Computed values

Q: What does PBEsol give for LaYTi2O6 (space group P4/mmm)?
A: The ρ<sub>calc</sub> is 5.991 g cm⁻³, the avg. NN distance r<sub>NN</sub> is 2.095 Å, the a is 5.484 Å, the length of lattice vector c is 3.867 Å and the average nearest-neighbor distance at the 6-coordinate Ti site is 1.937 Å.

Q: What does PET-OMAD-S+D3(BJ) (machine-learned potential) give for kesterite Cu2ZnSnSe4 (space group I-4) (+0.75% biaxial strain in the (001) plane)?
A: The strain energy per atom is 0.461 meV/atom and the mean in-plane stress (negative in compression) is 0.454 GPa.

Q: What does PBEsol give for MnHg<sub>2</sub>Pb<sub>2</sub> (space group Fmmm) (remark: doubtful)?
A: The length of lattice vector c is 8.896 Å.

Task: estimate the PBE result for SnGeO4 (space group P-421m).
Answer: electron band mass 0.17 mₑ

Q: What does HSE06@PBE give for SrHfO<sub>3</sub> (space group R3m)?
A: The calculated minimum direct band gap is 5.913 eV.
In the lab, SrHfO3 (Pnma) shows a band gap of 6.1 eV (film, spectroscopic ellipsometry).

Task: estimate the PET-OMAD-S (machine-learned potential) result for ordered CdS<sub>0.5</sub>Se<sub>0.5</sub> (space group R3m) ((0001)-plane biaxial strain: +2%).
Answer: volume 27.0 A^3/atom

Q: What does PBEsol give for cubic CeO<sub>2</sub> (+2% biaxial (111) strain at constant perpendicular cell length)?
A: The strain energy per atom is 12.03 meV/atom and the mean in-plane stress (negative in compression) is 7.547 GPa.

Task: estimate the PBE result for RuSi (space group P4/nmm).
Answer: volume 13.4 A^3/atom

Task: estimate the PBE result for ZrS2 (space group Fm-3m).
Answer: volume 20.5 A^3/atom

Q: What does PBEsol give for Ba<sub>3</sub>HfTi<sub>2</sub>O<sub>9</sub> (space group Amm2) (uniaxial strain ε = +2% along [001])?
A: The calculated VBM–CBM gap is 2.31 eV.

Q: What does LDA give for rock salt InN (space group Fm-3m)?
A: The volume is 12.5 A^3/atom.
Experimentally, InN (P63mc) has a volume of 15.39 Å³/atom (diffraction).

Q: What does PBE0@PBE give for ZrSnSe4 (space group P-3m1)?
A: The calculated VBM–CBM gap is 1.56 eV.

Q: What does r2SCAN+rVV10 give for Sn2PtS5Se (space group P3m1) (-1% uniaxial strain along [0001]) (remark: doubtful: it includes the strain energy of another functional's geometry)?
A: The strain energy per atom is 2.294 meV/atom.

Q: What does GLLB-SC give for a sheet of ordered InSbS<sub>1.5</sub>TeSe<sub>0.5</sub>?
A: The electron band mass is 0.56 mₑ.

Task: estimate the HSE06@PBE result for ordered ZnS<sub>0.5</sub>Se<sub>0.5</sub> (space group P3m1).
Answer: calculated minimum direct band gap 2.777 eV

Q: What does PET-OMat-S (machine-learned potential) give for Ge9SnSi2 (space group Cm)?
A: The volume is 24.2 A^3/atom.

Q: What does r²SCAN give for PbCaTi2O6 (space group I-42m) (on the lattice of PbCaHf2O6) (remark: doubtful)?
A: The hole eff. mass (directional harmonic avg.) is 1.385 mₑ.

Q: What does SevenNet-l3i5 (machine-learned potential) give for Sn2CO6 (space group C222)?
A: The volume is 16.9 A^3/atom.

Q: What does SevenNet-l3i5 (machine-learned potential) give for PdPt2Ni (space group Pmmm)?
A: The volume is 14.5 A^3/atom.

Task: estimate the PBEsol result for WNbO<sub>4</sub> (space group Cmmm) ((001)-plane biaxial strain: +1.5%) (remark: without LO-TO splitting).
Answer: maximum zone-center phonon frequency (no LO-TO splitting) 655 1/cm

Task: estimate the PBE result for MnSi (space group Pm-3m).
Answer: volume 10.9 A^3/atom
As measured, MnSi (P213) has a volume of 11.84 Å³/atom (diffraction).

Q: What does GLLB-SC give for Cd2Sn2S3Se (space group Cm)?
A: The calculated VBM–CBM gap is 0.50 eV.

Task: estimate the PW91 result for BaSrTa2O6 (space group Fm-3m) (remark: doubtful: it includes the strain energy of another functional's geometry).
Answer: E<sub>f</sub> -2.90 eV/atom

Task: estimate the vdW-DF-cx result for SnSi2O6 (space group C222).
Answer: volume 16.1 A^3/atom